| crystal | symmetry | system | method | volume [Å³ per atom] | lab value |
|---|---|---|---|---|---|
| Li₂V₄O₁₁ | P-1 | - | r²SCAN+U+rVV10 | 15.4 | - |
| Fe2CoNi3 | P4/mmm | - | DFT (r2SCAN) | 11.1 | - |
| CaTi₇N₈ | Fm-3m | - | DFT (r2SCAN) | 9.9 | - |
| CsY₃F₁₀ | Fm-3m | - | r²SCAN+rVV10 | 14.1 | - |
| Au₄Ti₁₁N₈ | R-3m | - | DFT-PBEsol | 11.6 | - |
| Sm₄RhSn₄ | C2/m | - | DFT (r2SCAN) | 26.8 | - |
| Ga₁₆Al₁₅Si₂As₃₁ | R3m | - | HSEsol | 22.4 | - |
| In(OH)S | Cmc2₁ | - | HSE06+D3 | 13.9 | - |
| PtTl | P6/mmm | - | DFT (r2SCAN) | 21.9 | - |
| Ru₄B₃ | P6₃mc | - | DFT (r2SCAN) | 10.6 | - |
| MgHgTe2 | R3m | - | r²SCANh | 34.4 | - |
| K₃Al₅Te₈ | C2 | - | r²SCAN+rVV10 | 31.3 | - |
| Na₇EuBe₈SiO₄(AsO₄)₇ | I-4 | - | DFT (r2SCAN) | 12.2 | - |
| CaMg2As2 | P-3m1 | - | DFT (r2SCAN) | 23.3 | volume = 23.26 Å³/atom (diffraction) |
| SrYAgTe₃ | Pnma | - | DFT (r2SCAN) | 31.3 | - |
| SbS₂ | C2/m | - | r²SCAN+D4 | 24.1 | - |
| TaVO₅ | Cmcm | - | DFT (r2SCAN) | 16.7 | TaVO5 (Pnma): volume = 16.19 Å³/atom (diffraction) |
| Ca3Ge2Si(BO3)6 | P-1 | - | DFT (r2SCAN) | 9.8 | - |
| BaCo₂P₂ | I4/mmm | treated as non-magnetic | DFT (r2SCAN) | 17.6 | - |
| Mg₃₁BeSe₃₁S | Cm | - | HSEsol | 25.5 | - |
| Ti₂IrSn | I4/mmm | - | DFT-PBEsol | 17.2 | - |
| B2ONF | Cmcm | - | r²SCAN+rVV10 | 10.2 | - |
| VB2O4 | C2/c | - | hybrid DFT (HSE06) | 8.0 | - |
| PaSiSe | Immm | - | DFT (r2SCAN) | 24.1 | - |